Mg₃NSb [Pm3̄m], biaxially strained by -1.6% in the (001) plane
functional: PBEsol on HSE06 bands+SOC
isotropic average of the electron mobility at T = 300 K: 425.6 cm²/(V s)
average in-plane electron mobility at 300 K (strain plane): 414.0 cm²/(V s)
electron drift mobility at 300 K, perpendicular to the strain plane: 448.7 cm²/(V s)
hole mobility at 300 K averaged over x, y and z: 262.0 cm²/(V s)
mean in-plane hole mobility at 300 K (plane of strain): 319.9 cm²/(V s)
hole mobility perpendicular to the strained plane at 300 K: 146.2 cm²/(V s)

TaMoGe₂Si₂ [Amm2]
functional: SevenNet-l3i5 (machine-learned potential)
compression modulus: 173 GPa

MgZnC₂N₄ [R3̄m], 1:1 superlattice
functional: DFT-PBEsol
compression modulus: 113 GPa

TaW₂Mo [Immm]
functional: HSEsol
calculated energy band gap: 0.00 eV

B20 RuGe, biaxially strained by +2.25% in the (111) plane
functional: B3PW91
remark: doubtful
calculated energy band gap: 0.96 eV
experiment: unstrained RuGe (B20 cubic, P213): band gap 0.15 eV (ceramic, electrical resistivity)

CaSe₃ [Cmcm]
functional: HSE12s
calculated energy band gap: 0.68 eV

InAl₂P₂As [I4̄m2], uniaxial strain ε = -3.6% along [110]
functional: DFT-r2SCAN
remark: without LO-TO splitting
highest optical phonon frequency at Γ: 438 cm-1

Si₅C [P3m1]
functional: MACE-MPA-0 (machine-learned potential)
remark: without LO-TO splitting
highest optical phonon frequency at Γ: 638 cm-1

K₂AuBr₂Cl₂ [Cmmm], -1.5% (001) biaxial strain, out-of-plane dimension fixed
functional: DFT-HSE06
remark: without LO-TO splitting
highest optical phonon frequency at Γ: 269 cm-1

metallic rhodium [I4/mmm]
functional: DFT-HSE06
V/N: 13.8 Å3/atom
experiment: Rh (Fm-3m): volume 13.75 Å³/atom (diffraction)

Ta8Al2SiGe [P422]
functional: PET-OMat-S (machine-learned potential)
compression modulus: 190 GPa

HfZrTi₂Ni₄Ge₄ [Pm], strained +3.38% in shear between [010] and [001]
functional: vdW-DF-cx
calculated energy band gap: 0.49 eV

Pb₂SeTe [P4/nmm], biaxially strained by +1.6% in the (001) plane
functional: DFT-r2SCAN
V/N: 33.2 Å3/atom

Mg₃HgTe₄ [P4̄3m]
functional: DFT-HSE06
V/N: 34.1 Å3/atom

calcium sulphide [P6₃/mmc]
functional: BEEF-vdW
V/N: 24.0 Å3/atom
experiment: CaS (Fm-3m): volume 23.03 Å³/atom (diffraction)

HfMoN₂ [Pmmn]
functional: DFT-r2SCAN
density ρ: 11.59 g/cm^3
mean nearest-neighbour distance: 2.206 angstrom
lattice parameter along the a axis: 3.117 angstrom
lattice constant b: 4.381 angstrom
c lattice constant: 6.347 angstrom
average distance from the Mo site to its 6 nearest neighbors: 2.218 angstrom

NaLiAu2Pb2Te4 [P2], -2% uniaxial strain along [100]
functional: GLLB-SC
calculated energy band gap: 1.63 eV

Pb₂LaTaO₆ [R3̄]
functional: SevenNet-0 (machine-learned potential)
remark: without LO-TO splitting
highest optical phonon frequency at Γ: 700 cm-1

LuNiAs [P6₃/mmc]
functional: DFT-PBEsol
compression modulus: 124 GPa

RbNa₂TaSe₄ [I4̄2m]
functional: evGW0@r²SCAN
calculated energy band gap: 4.04 eV

MgTi₂C [R3m]
functional: HSE12
remark: without LO-TO splitting
highest optical phonon frequency at Γ: 657 cm-1

MgLu₃N [Pm3̄m]
functional: DFT-PBEsol
Voigt-Reuss-Hill Poisson ratio ν_VRH: 0.247
longitudinal wave velocity of the polycrystalline aggregate: 4.108 km/s
transverse acoustic velocity vT in polycrystalline form: 2.381 km/s
θD^el: 286.9 K

V₂In [I4/mmm]
functional: r²SCAN+D3(BJ)
calculated energy band gap: 0.00 eV

TaAuAl [P63/mmc]
functional: DFT (LDA)
electronic DOS in a window of about ±0.2 eV centered on the Fermi energy: 0.664 states/eV per atom

Ca6S5Te [C2/m]
functional: DFT-PBEsol
transverse acoustic velocity vT in polycrystalline form: 3.498 km/s
θD^el: 401.1 K

CdGaSn₂ [P4/mmm]
functional: HISS
calculated energy band gap: 0.00 eV

4H-ZnS [P63mc], +2% uniaxial strain along [11-20], other dimensions held
functional: DFT (LDA)
energy relative to the unstrained structure: 3.157 meV/atom
axial stress under uniaxial loading (tensile positive): 2.667 GPa

Li₃PTe₄ [P4̄3m]
functional: DFT-PBEsol
effective mass of electrons: 0.69 m_0

Mg₂CaI₆ [C2/m]
functional: PBEsol+SOC
calculated smallest direct gap: 3.038 eV

Mg₂CdZnSe₄ [P4̄m2]
functional: PET-OMat-S+D3(BJ) (machine-learned potential)
arithmetic mean of the Voigt and Reuss shear moduli: 16.92 GPa
VRH Young's modulus: 45.81 GPa
C11: 80.89 GPa
C12: 30.13 GPa
C13: 45.65 GPa
C33: 66.23 GPa

niobium(II) oxide [R3̄m]
functional: DFT-HSE06
remark: without LO-TO splitting
highest optical phonon frequency at Γ: 433 cm-1

V4MoW3 [Fmmm]
functional: DFT-HSE06
E_form: -0.08 eV atom⁻¹